Ti7As [I4/mmm]
functional: DFT-PBEsol
density of states within about 0.2 eV of the Fermi level: 1.453 states/eV per atom

D019 Fe3Ga [P63/mmc], spins up-up-down
functional: DFT-r2SCAN
density of states within about 0.2 eV of the Fermi level: 1.010 states/eV per atom
spin polarisation near the Fermi level: 23.84 %
largest spin moment on one atom: 2.568 μB
experiment: Fe3Ga (Fm-3m): ordered moment 2.5 μB (for Fe)

rhombohedral Rh4CuAl3 [R-3m], +1% strain along the [1-100] axis, no transverse cell relaxation
functional: optB88-vdW
density of states within about 0.2 eV of the Fermi level: 0.363 states/eV per atom

hexagonal BeAl2P2 [P6_3/mmc]
functional: MGGAC
density of states within about 0.2 eV of the Fermi level: 0.048 states/eV per atom

tetragonal ZrCrGe [I4/mmm], at the lattice parameters of ZrVGe
functional: DFT-PBEsol
density of states within about 0.2 eV of the Fermi level: 0.799 states/eV per atom
spin polarisation near the Fermi level: 9.31 %
largest spin moment on one atom: 0.112 μB

orthorhombic Hf3Zr2In3 [Immm], at the lattice parameters of Hf3Ti2In3
functional: DFT-PBEsol
density of states within about 0.2 eV of the Fermi level: 0.788 states/eV per atom
shear modulus (Hill average): 53.29 GPa
Young's modulus (Hill average): 142.1 GPa
Poisson's ratio (Hill average): 0.334
longitudinal speed of sound in a polycrystal: 4.383 km/s
transverse speed of sound in a polycrystal: 2.191 km/s

hexagonal TaReGe [P-62m], at the lattice parameters of TaCrGe
functional: DFT (LDA)
density of states within about 0.2 eV of the Fermi level: 0.732 states/eV per atom

LaSc4Ga5 [P4/mmm]
functional: AM05
density of states within about 0.2 eV of the Fermi level: 0.485 states/eV per atom

cubic Sr2Au6Sn [Fm-3m]
functional: DFT-HSE06
density of states within about 0.2 eV of the Fermi level: 0.330 states/eV per atom

tetragonal Mn3Fe3PtNi [P4mm]
functional: DFT-PBEsol
density of states within about 0.2 eV of the Fermi level: 1.144 states/eV per atom
spin polarisation near the Fermi level: -8.93 %
largest spin moment on one atom: 2.099 μB

orthorhombic Pb3Si6C [Imm2]
functional: optB86b-vdW
density of states within about 0.2 eV of the Fermi level: 0.194 states/eV per atom

tetragonal HgGaTe2 [I4/mcm]
functional: MS-PBEl
density of states within about 0.2 eV of the Fermi level: 0.488 states/eV per atom